DFT results

We ran DFT (LDA) on RbK2InCl4 (P2/m) (-1.5% biaxial strain in the (001) plane) and found that its volume is 29.4 Å³/atom. When Zr₅Ir (Cmmm) is calculated with DFT-r2SCAN, the volume is 20.6 Å³/atom. When RbCsIn₂Se₄ (P6̄m2) is calculated with DFT-r2SCAN, the volume is 29.7 Å³/atom. We ran r²SCAN+SOC on BeZn2Te3 (P3m1) (at 2 GPa) and found that its volume is 25.7 Å³/atom. When GaAlSb₂ (P3m1) (uniaxially strained by +1% along [0001]) is calculated with DFT-r2SCAN, the volume is 29.4 Å³/atom. When LaAg₂Al₂ (I4/mmm) is calculated with DFT-r2SCAN, the volume is 21.5 Å³/atom. When orthorhombic SiS₂ (uniaxially strained by -1.5% along [100]) is calculated with PBEsol+D3(BJ) (remark: doubtful: it relaxed to a cell whose proportions differ from the given one's by over 8%), the volume is 22.0 Å³/atom. Experimentally, unstrained SiS2 (Ibam) has a volume of 24.65 Å³/atom (diffraction). When stannite CuZn2InS4 (I-42m) is calculated with DFT-PBEsol, the volume is 20.0 Å³/atom. When AlIn₃Te₈ (Cm) is calculated with rVV10, the volume is 32.7 Å³/atom. We ran r²SCAN+D3(BJ)-ATM on AlGa₃N₃P (Cm) and found that its volume is 13.1 Å³/atom. We ran DFT-PBEsol on ZrCuPdAu (Pmmm) and found that its volume is 16.1 Å³/atom. When La₂Pt₂Mg (Immm) is calculated with DFT-HSE06, the volume is 23.9 Å³/atom. When CeTaSbO (P4/nmm) is calculated with TM, the volume is 19.6 Å³/atom. When Be₂CdZn₂S₅ (R3m) ((112̄0) in-plane biaxial strain of +3%) is calculated with r²SCAN+D4, the volume is 19.0 Å³/atom. When Ba₂Sc₂AsP (Imma) is calculated with MACE-MPA-0 (machine-learned potential), the volume is 33.2 Å³/atom. We ran rVV10 on GeSe (Pmn2₁) and found that its volume is 24.6 Å³/atom. Experiment gives GeSe (Pnma) a volume of 22.57 Å³/atom (diffraction). We ran DFT-r2SCAN on SnSi3 (P-4m2) (at 1 GPa) and found that its volume is 23.1 Å³/atom. We ran EAM (force field) on TiCuAg (P6₃/mmc) and found that its volume is 16.1 Å³/atom. When ScBiS₃ (R3c) (uniaxially strained by +0.8% along [11̄00]) is calculated with DFT-HSE06, the volume is 24.0 Å³/atom. We ran DFT-HSE06 on LaCu₂BiO₂Se₂ (P4mm) ((100) in-plane biaxial strain of +1%) and found that its volume is 18.0 Å³/atom. We ran r²SCAN+D3(BJ) on AuGaTe2 (P1) and found that its volume is 29.4 Å³/atom. When Cu₂HfSTe₂ (C2/m) is calculated with DFT-PBEsol, the volume is 22.2 Å³/atom. We ran r²SCAN+rVV10 on GeSiC₂ (R3m) (at p = 15 GPa) and found that its volume is 10.9 Å³/atom. We ran PET-OMAD-S (machine-learned potential) on SrPb₅Se₆ (C2/m) (at p = 1.5 GPa) and found that its volume is 27.9 Å³/atom.